Q: What does SCAN give for Ge4SSeTe2 (Pm, no. 6)?
A: The hole mass (harmonic mean over directions) is 0.205 m_e.

Task: estimate the DFT-r2SCAN result for HfGeTi<sub>2</sub>O<sub>8</sub> (No. 25).
Answer: formation energy -2.89 eV per atom

Task: estimate the DFT-PBEsol result for SnS<sub>2</sub> (No. 122).
Answer: lowest optical phonon at the zone centre (negative if imaginary) 63.43 cm⁻¹

Task: estimate the HSE06@PBE result for ZnTe (under biaxial strain of +2% in the (001) plane, other dimensions fixed).
Answer: calculated band gap 1.66 eV
In experiments on unstrained ZnTe (F-43m), the band gap is 2.26 eV.